First-principles data

crystal  space group  case  theory  result  lab value
ReO3-type tungstic oxide  -  -  GGA-PBE  cell length a 3.827 Å; calculated density 6.866 g/cm^3; mean nearest-neighbour distance 1.914 Å; shortest O nearest-neighbour distance 1.914 Å; d_max from O to its first coordination shell 1.914 Å  a = 3.772 Å (powder); WO3 (P21/c): density = 7.16 g/cm³ (specific gravity)
HfZrO4  Pc  -  GGA-PBE  cell length a 5.175 Å; b-axis lattice constant 5.227 Å; c 5.365 Å; calculated density 7.747 g/cm^3; mean nearest-neighbour distance 2.090 Å; β (conventional cell) 99.66 °  -
cotunnite-type calcium difluoride  -  -  GGA-PBE  cell length a 6.012 Å; b-axis lattice constant 3.645 Å; c 7.081 Å; calculated density 3.342 g/cm^3; mean nearest-neighbour distance 2.337 Å; minimum nearest-neighbour distance for Ca 2.333 Å  a = 6.018, b = 3.614, c = 7.023 Å (single crystal, single-crystal X-ray diffraction, on the paper's own axes); CaF2 (Fm-3m): density = 3.18 g/cm³ (natural)
WMoTe2S2  -  two-dimensional crystal  GGA-PBE  cell length a 3.217 Å; b-axis lattice constant 6.294 Å; mean nearest-neighbour distance 2.543 Å; out-of-plane distance between the outermost atoms 3.466 Å; shortest S nearest-neighbour distance 2.375 Å; d_max from S to its first coordination shell 2.419 Å  -
MoAg  P4/mmm  -1.2% isotropic strain within the (001) plane  GGA-PBEsol  cell length a 2.610 Å; c 4.550 Å; calculated density 10.92 g/cm^3; mean nearest-neighbour distance 2.610 Å; shortest Mo nearest-neighbour distance 2.610 Å; d_max from Mo to its first coordination shell 2.930 Å  -
InAlAsSb  R3m  at 0.5 GPa  GGA-PBE  cell length a 4.369 Å; c 21.30 Å; calculated density 4.789 g/cm^3; mean nearest-neighbour distance 2.574 Å; shortest Al nearest-neighbour distance 2.473 Å; d_max from Al to its first coordination shell 2.676 Å  -
PdAg3  I4/mmm  +1.5% uniaxial strain along [001]  GGA-PBE  cell length a 4.095 Å; c 8.178 Å; calculated density 10.41 g/cm^3; mean nearest-neighbour distance 2.894 Å; shortest Ag nearest-neighbour distance 2.894 Å; d_max from Ag to its first coordination shell 2.896 Å  -
PtGe3Se3Te  P4/mmm  -2% [110] uniaxial strain  r²SCAN  cell length a 5.573 Å; c 5.503 Å; calculated density 7.558 g/cm^3; mean nearest-neighbour distance 2.751 Å; shortest Pt nearest-neighbour distance 2.751 Å; d_max from Pt to its first coordination shell 2.787 Å  -
Ru3Ge2  P-6m2  -  r²SCAN  cell length a 4.138 Å; c 5.226 Å; calculated density 9.609 g/cm^3; mean nearest-neighbour distance 2.461 Å  -
Cu2InGaSe4  I-4  -1% isotropic strain within the (001) plane  GGA-PBE  cell length a 5.716 Å; c 11.71 Å; calculated density 5.448 g/cm^3; mean nearest-neighbour distance 2.465 Å; shortest In nearest-neighbour distance 2.636 Å; d_max from In to its first coordination shell 2.636 Å  -
AuSn8Sb  C222  +2.25% isotropic strain within the (001) plane  r²SCAN  cell length a 6.658 Å; b-axis lattice constant 12.87 Å; c 6.583 Å; calculated density 7.469 g/cm^3; mean nearest-neighbour distance 2.952 Å; shortest Au nearest-neighbour distance 2.895 Å  -
Li2TaNbO6  C2  -1% [001] uniaxial strain  GGA-PBEsol  cell length a 5.037 Å; b-axis lattice constant 9.597 Å; c 4.994 Å; calculated density 5.407 g/cm^3; mean nearest-neighbour distance 1.980 Å; shortest O nearest-neighbour distance 1.948 Å  -